DFT results

Compound, Space group, Case, Functional, Remark, Result, lab value
barium cobalt ruthenium oxide Ba3CoRuO6, "C2/c, #15", -, PBE+U, -, largest spin moment on one atom 2.690 μB, -
β-Mn2V2O7, "C2/m, #12", -2.4% [010] uniaxial strain, vdW-DF, -, "largest spin moment on one atom 4.380 μB; energy relative to the unstrained cell 1.764 meV/atom; uniaxial stress, positive in tension -1.773 GPa", "unstrained Mn2V2O7 (alpha, triclinic, P-1): ordered moment = 5.19 μB (single crystal, for Mn, 4 K, single-crystal neutron diffraction refinement)"
holmium silver telluride HoAgTe2, "I41/amd, #141", -, PBEsol, -, largest spin moment on one atom 3.606 μB, -
WMoZn12, R-3m, -3% biaxial strain in the (0001) plane, PBE, -, "largest spin moment on one atom 0.117 μB; energy relative to the unstrained cell 24.20 meV/atom; mean in-plane stress, positive in tension -7.949 GPa", -
sodium iron oxide Na2FeO4, "Cmcm, #63", spins antiparallel between neighbouring (001) planes, PBE, -, largest spin moment on one atom 1.230 μB; energy relative to the ferromagnetic start -11.11 meV per Fe atom, -
FeAl4O7, Cmcm, -, PBE+U, -, largest spin moment on one atom 3.760 μB, -
rubidium calcium manganese fluoride Rb2CaMnF6, "P4/mmm, #123", -, r2SCAN, -, largest spin moment on one atom 4.610 μB, -
scandium vanadium niobium oxide ScVNb2O8, "C222, #21", -, HSE06, -, largest spin moment on one atom 1.808 μB, -
CoTa2O6, P42/mnm, spins ferromagnetic, revTPSS, -, largest spin moment on one atom 2.603 μB, -
copper iron tin sulfide Cu2FeSnS4, "Fmm2, #42", "under biaxial strain of +4.5% in the (100) plane, other dimensions fixed", LDA, -, "largest spin moment on one atom 2.902 μB; energy relative to the unstrained cell 39.20 meV/atom; mean in-plane stress, positive in tension 7.070 GPa", -
manganese chloride MnCl2, "P-3m1, #164", -, rev-vdW-DF2, not the ground state, largest spin moment on one atom 4.435 μB, -
MgCoO2, Pmn21, +1% biaxial strain in the (010) plane, PBEsol, -, "largest spin moment on one atom 2.350 μB; energy relative to the unstrained cell 0.977 meV/atom; mean in-plane stress, positive in tension 1.462 GPa", -